compound	space group	case	functional	atomic volume [A^3/atom]	experiment
Fr2K3I2Br3	C2/m	-	DFT-PBEsol	44.5	-
barium aluminum tantalate	Fm-3m	-	r2SCAN+rVV10	12.6	-
SnHfO	P3m1	-	DFT (r2SCAN)	21.1	-
Zn<sub>2</sub>Cd<sub>2</sub>BeSe<sub>5</sub>	Imm2	-	PET-MAD-S 1.6 (machine-learned potential)	23.8	-
γ-TiAl	P4/mmm	-	DFT (LDA)	15.3	-
AuTi<sub>3</sub>	Cmcm	-	hybrid DFT (HSE06)	16.9	AuTi3 (Pm-3m): volume = 17.83 Å³/atom (diffraction)
WSTe	R3m	(0001)-plane biaxial strain: -1.5%	rev-vdW-DF2	21.1	-
MgAg2SiTe4	I-4	-	HISS	31.1	-
NbNi2Cu	I4/mmm	-	DFT-PBEsol	12.3	-
zinc-blende ZnS	F-43m	-	AM05	19.7	volume = 20.51 Å³/atom (diffraction)
NbZrGe<sub>2</sub>Sb<sub>2</sub>	P4mm	(001)-plane biaxial strain: -1%	MACE-MPA-0 (machine-learned potential)	19.8	-
cinnabar-type mercury telluride	-	(11-20)-plane biaxial strain: +2%	DFT (r2SCAN)	33.8	unstrained HgTe (F-43m): volume = 33.85 Å³/atom (diffraction)
In<sub>5</sub>P<sub>2</sub>Bi<sub>3</sub>	I-4m2	-	hybrid DFT (HSE06)	32.8	-
Ag<sub>2</sub>PtNiO<sub>4</sub>	P2/m	uniaxially strained by -1.5% along [010]	PET-OMat-S (machine-learned potential)	13.3	-
LiO	P-6m2	-	r2SCAN+D3(BJ)-ATM	8.0	LiO (P63/mmc): volume = 8.47 Å³/atom (diffraction)
Pb<sub>8</sub>SSe<sub>6</sub>Te	Cmmm	-	PET-OMAD-S (machine-learned potential)	28.7	-
Sn<sub>6</sub>PtPdSr<sub>2</sub>	Amm2	-	PET-MAD-S 1.6 (machine-learned potential)	26.4	-
ruarsite (RuAsS)	-	-	PET-MAD-S 1.6 (machine-learned potential)	16.3	-
TaHf<sub>3</sub>C	Pm-3m	-	MACE-MPA-0 (machine-learned potential)	18.0	-
D03-ordered triiron aluminide	-	(001)-plane biaxial strain: -1%	MEAM (force field)	11.8	-
SnOs<sub>2</sub>Ti	Fm-3m	-	DFT-PBEsol	15.4	-
MgCu2GeTe4	I-42m	at 2 GPa	DFT-PBEsol	26.9	-
CaAuCsTe<sub>2</sub>	Cmme	-	MACE-MPA-0 (machine-learned potential)	41.4	-
ZrAl<sub>2</sub>ZnN<sub>4</sub>	Pm	-	MS1	12.1	-